First-principles data

With DFT-r2SCAN, we obtain for marcasite-type FeSe2 in Pnnm a volume of 16.4 Å3/atom. In the lab, it shows a volume of 16.58 Å³/atom (diffraction).
With DFT-r2SCAN, we obtain for AgZn2P2O8 in P21/c a crystal density of 4.62 g/cm3, a signed distance to the hull of all other phases (positive above) of 2 meV per atom and an E_coh of 4.61 eV atom⁻¹.
With DFT-r2SCAN, we obtain for GaPt2B2 in C2/m a total magnetic moment per atom of 0.00 μB/atom.
With DFT-r2SCAN, we obtain for the Co3Mn (100) surface in Immm a surface energy σ of 2.54 J m⁻².
With r2SCAN+U, we obtain for Tm2CeO4 in Pnma (remark: 4f moments left out; the magnetic order is undecided) a largest local moment of 1.02 μ_B and a spontaneous magnetization of 0.00 T.
With the learned potential PET-OMATPES, at its own relaxed structure and not DFT's, we obtain for Sc2CoSrS6 in C2/m a volume V after geometry optimisation with a machine-learned force field of 21.45 Å3/atom, a formation energy from a machine learning potential at its own optimized geometries of -1.675 eV atom⁻¹ and a MLIP energy above competing phases (MLIP-relaxed structures) of 69 meV per atom.
Calculations on WZnN2 in P3m1 with DFT-r2SCAN yield a B_0 of 272 GPa.
Calculations on LaO2 in Cmcm with DFT-r2SCAN yield a total magnetic moment per atom of 0.33 μB/atom.
With r2SCAN+rVV10, we obtain for NiRh4Bi5 in P-6m2 a volume of 20.4 Å3/atom.
With r2SCAN+U, we obtain for InMnF5 in Pbam a largest local moment of 4.20 μ_B, a spontaneous magnetization of 0.00 T and a magnetic energy difference ΔE = E_other − E_FM (lowest-energy other order) of -11 meV per magnetic atom.
Calculations on AlMnF7 in C2221 with r2SCAN+U yield a volume of 10.7 Å3/atom.
With DFT-r2SCAN, we obtain for Fe4Ti3Ge in P4/mmm a B_0 of 217 GPa.